{"compound": "tungsten(VI) oxide (WO₃)", "space_group": "Pm3̄m, No. 221", "expt.": "WO3 (P21/c): band gap = 2.7 eV", "method": "GW (G0W0 from LDA)", "theoretical Eg [eV]": 1.19}
{"compound": "Cu12 Sb1 Sn3", "space_group": "Pmm2, No. 25", "system": "at the lattice parameters of Ag₁₂Sn₃Sb", "method": "DFT-PBEsol", "mean nearest-neighbour distance [Å]": 2.609, "average nearest-neighbor distance at the 12-coordinate Cu site [Å]": 2.956}
{"compound": "Co1 Pd1 Ru2 Si8", "space_group": "R3m, No. 160", "system": "P = 3 GPa", "method": "PET-OMat-S (machine-learned potential)", "volume [Å³ per atom]": 14.6}
{"compound": "Hg2 La1", "space_group": "P6/mmm, No. 191", "expt.": "volume = 25.83 Å³/atom (diffraction)", "method": "MACE-MPA-0 (machine-learned potential)", "volume [Å³ per atom]": 26.9}
{"compound": "WSSe", "system": "sheet", "method": "rSCAN", "remark": "doubtful", "electron affinity (EA) [eV]": 3.54}
{"compound": "pyrite titania", "expt.": "TiO2 (rutile, P42/mnm): highest zone-centre phonon = 826 cm⁻¹ (single crystal, B2g mode)", "method": "PET-OMat-S (machine-learned potential)", "remark": "without LO-TO splitting", "highest phonon wavenumber at q = 0 (without LO–TO splitting) [1/cm]": 656}
{"compound": "Bi2TiFeO6", "space_group": "Amm2", "system": "-1.5% biaxial strain in the (001) plane", "method": "MACE-MPA-0 (machine-learned potential)", "strain energy [meV per atom]": 4.087, "⟨σ∥⟩ (tension positive) [GPa]": -2.731}
{"compound": "ordered WS₀.₇₅Se₀.₅Te₀.₇₅", "space_group": "Pm, No. 6", "method": "r2SCAN+rVV10", "min. Se–1NN distance [Å]": 2.506, "maximum first-shell Se–neighbour separation r_max [Å]": 2.570}
{"compound": "SiGe", "space_group": "P-3m1", "method": "DFT-PBEsol", "lattice parameter a [Å]": 3.904, "c [Å]": 6.449, "density [g/cc]": 3.929, "mean nearest-neighbour distance [Å]": 2.393}
{"compound": "As", "space_group": "Cmce", "system": "at 2 GPa", "method": "DFT (LDA)", "DOS within ~0.4 eV of EF [states/eV per atom]": 0.153}
{"compound": "C4 Hf1 Ta2 W1", "space_group": "R3m, No. 160", "method": "DFT-PBEsol", "volume [Å³ per atom]": 11.0}
{"compound": "rock-salt tantalum monocarbide", "expt.": "volume = 11.04 Å³/atom (diffraction)", "method": "LAK", "volume [Å³ per atom]": 11.3}
{"compound": "cubic BTO", "expt.": "BaTiO3 (tetragonal perovskite, P4mm): highest zone-centre phonon = 520 cm⁻¹ (powder, 300 K, Raman spectroscopy)", "method": "DFT-PBEsol", "remark": "without LO-TO splitting", "highest phonon wavenumber at q = 0 (without LO–TO splitting) [1/cm]": 464}
{"compound": "Bi2 Ge1 Te4", "system": "two-dimensional crystal, under an in-plane biaxial strain of +1%", "method": "DFT-PBE", "remark": "doubtful: the gap is so narrow that the bands may be inverted", "directionally averaged hole effective mass (harmonic mean) [m0]": 0.968}
{"compound": "manganese gallium nitride (Mn₃GaN)", "space_group": "Pm3̄m, No. 221", "system": "(001)-plane biaxial strain: -0.8%", "expt.": "unstrained Mn3GaN (Pm-3m): volume = 11.85 Å³/atom (diffraction)", "method": "DFT-PBEsol", "volume [Å³ per atom]": 10.2}
{"compound": "ordered Zr₀.₅Ti₀.₅Si₂", "space_group": "F222, No. 22", "system": "applied [010]–[100] shear of +1.12%", "method": "vdW-DF2", "theoretical Eg [eV]": 0.00}
{"compound": "Cu1 La2 Ni1 Sb4", "space_group": "P4̄m2, No. 115", "method": "PET-OMat-S (machine-learned potential)", "remark": "without LO-TO splitting", "highest phonon wavenumber at q = 0 (without LO–TO splitting) [1/cm]": 183}
{"compound": "Sn3Si2GeSe12", "space_group": "P1", "method": "DFT-PBE", "remark": "doubtful", "directionally averaged hole effective mass (harmonic mean) [m0]": 1.755}
{"compound": "cubic MnZrF6", "space_group": "Fm-3m", "method": "DFT-PBEsol", "largest local magnetic moment (spin contribution) [μB]": 4.571}
{"compound": "Co6 Mo1 Nb1", "space_group": "P6̄m2, No. 187", "method": "r2SCAN+rVV10", "remark": "doubtful: it includes the strain energy of another functional's geometry", "E_f [eV/atom]": 0.04}
{"compound": "berlinite-type boron phosphate", "system": "(0001)-plane biaxial strain: +3%", "expt.": "unstrained BPO4 (P3121): volume = 9.48 Å³/atom (diffraction)", "method": "DFT-PBEsol", "volume [Å³ per atom]": 10.2}
{"compound": "In1 Sb3 Se2 Te4", "space_group": "Pm, No. 6", "method": "PET-OMat-S+D3(BJ) (machine-learned potential)", "G_Hill [GPa]": 17.89, "Hill-averaged Young's modulus [GPa]": 46.82}
{"compound": "lanthanum lutetium oxide (LaLuO₃)", "space_group": "P3m1, No. 156", "system": "at the lattice parameters of LaScO₃", "expt.": "unstrained LaLuO3 (perovskite, Pnma): optical gap = 5.6 eV", "method": "DFT-PBE", "theoretical Eg [eV]": 4.16}
{"compound": "Mg1 O3 Zn2", "space_group": "C2/m, No. 12", "system": "ordering with C2/m symmetry, 44% of pairs unlike", "method": "DFT-PBEsol", "energy measured from that of the C2/m ordering with an unlike-pair fraction of 50% [meV per atom]": 1.971}